{"formula": "Ba2OsH6", "sg": "Fm-3m", "xc": "r2SCAN+D3", "formation energy [eV/atom]": -0.67}
{"formula": "CsCuTe", "sg": "P63/mmc", "xc": "r2SCAN+rVV10", "formation energy [eV/atom]": -0.69}
{"formula": "YRhP", "sg": "P63/mmc", "xc": "r2SCAN", "formation energy [eV/atom]": -1.37}
{"formula": "MgHfNb2N4", "sg": "P-3m1", "xc": "r2SCAN", "formation energy [eV/atom]": -1.49}
{"formula": "YBr3 (yttrium bromide)", "sg": "Cmcm", "xc": "HSE06+D3", "formation energy [eV/atom]": -2.11, "expt.": "YBr3 (R-3): formation enthalpy -845.6 kJ/mol, or -2.191 eV/atom (298 K, solution calorimetry in 4 N HX)"}
{"formula": "WPdAu", "sg": "Pnma", "xc": "r2SCAN", "formation energy [eV/atom]": 0.20}
{"formula": "YBiTe8", "sg": "P4mm", "xc": "rev-vdW-DF2", "formation energy [eV/atom]": -0.37}
{"formula": "Nb6PtCd", "sg": "Pm-3", "xc": "r2SCAN", "formation energy [eV/atom]": -0.16}
{"formula": "RbBr3", "sg": "I4/mcm", "xc": "r2SCAN", "formation energy [eV/atom]": -1.03, "expt.": "RbBr3 (Pnma): formation enthalpy -100 kcal/mol (298 K)"}
{"formula": "SrGaHfN3", "sg": "Cmcm", "xc": "r2SCAN+rVV10", "formation energy [eV/atom]": -1.17}
{"formula": "Sr2IrSiC6", "sg": "P-6m2", "xc": "r2SCAN", "formation energy [eV/atom]": -0.33}
{"formula": "MgNH", "sg": "P4/nmm", "xc": "rev-vdW-DF2", "formation energy [eV/atom]": -0.67}
{"formula": "LaAlO3 (lanthanum aluminate)", "sg": "I4/mcm", "xc": "r2SCAN", "formation energy [eV/atom]": -3.62, "expt.": "LaAlO3 (perovskite, R-3c): formation enthalpy -1801.6 kJ/mol (298 K)"}
{"formula": "SrZnSi2", "sg": "Cmcm", "xc": "r2SCAN+rVV10", "formation energy [eV/atom]": -0.39}
{"formula": "Cs3RhClF5", "sg": "P21/m", "xc": "r2SCAN+rVV10", "formation energy [eV/atom]": -2.51}
{"formula": "Cd3SiO5 (tricadmium silicate)", "sg": "R3m", "xc": "HSE06", "formation energy [eV/atom]": -1.64}